Calculated properties

crystal; symmetry; functional; remark; volume [Å³ per atom]; experimental value
Mo8IrRuPt4Ni2; Imm2, no. 44; r2SCAN; -; 14.6; -
Ni5In3Sn2; Cmcm, no. 63; PBEsol; -; 15.7; -
ZrAuAl; F-43m, no. 216; MACE-MPA-0 (machine-learned potential); -; 21.3; -
Ta4Ru3RhGa2Al2; Imm2; HISS; -; 14.9; -
InGa4AlN6; P3, no. 143; PET-MAD-S 1.6 (machine-learned potential); -; 11.8; -
CaV3O8; C2/m, no. 12; PET-OMat-S (machine-learned potential); -; 14.1; -
AgAl3; Pmmn, no. 59; EAM (force field); -; 16.7; -
Mg3ZnCd2Se3Te3; Cm, no. 8; r2SCAN; -; 29.6; -
BaSr3Mg2S4Br4; Amm2, no. 38; r2SCAN; -; 27.7; -
Nb4Co4Ga2SbAs; I-4, no. 82; MACE-MPA-0 (machine-learned potential); -; 16.3; -
LaY5As3P3; Cm, no. 8; PET-MAD-S 1.6 (machine-learned potential); -; 24.6; -
La6AlSb2; P-62m; PBEsol; -; 30.9; -
GdPt2Si2; P4/nmm, no. 129; MACE-MPA-0 (machine-learned potential); -; 17.6; volume = 17.17 Å³/atom (diffraction)
CaMoO4; P4/nbm, no. 125; PBEsol; -; 12.5; CaMoO4 (I41/a): volume = 12.99 Å³/atom (298 K, diffraction)
Ba3SrCu4O6; P1, no. 1; MACE-MPA-0+D3(BJ) (machine-learned potential); -; 20.4; -
Cs2SnPbBr6; P4/m, no. 83; PBEsol; -; 38.5; -
RhSbO4; I41md, no. 109; PBEsol; -; 11.2; -
Cu2Ni2Zn4SiGe; P2/m, no. 10; HSE06; -; 13.9; -
WPt4; I4/m, no. 87; PET-MAD-S 1.6 (machine-learned potential); -; 15.2; -
Hf2Ni2Sn; P42/mnm, no. 136; MACE-MPA-0 (machine-learned potential); -; 16.9; -
LuH2O2Cl; P21/m, no. 11; r2SCAN; -; 11.5; volume = 11.46 Å³/atom (140 K, diffraction)
InSeS; Cm, no. 8; rVV10; -; 25.3; -
tetragonal perovskite SnTiO3; P4mm, no. 99; MACE-MPA-0 (machine-learned potential); -; 14.7; -
Mn3B4; Immm; r2SCAN; doubtful; 8.1; volume = 8.24 Å³/atom (diffraction)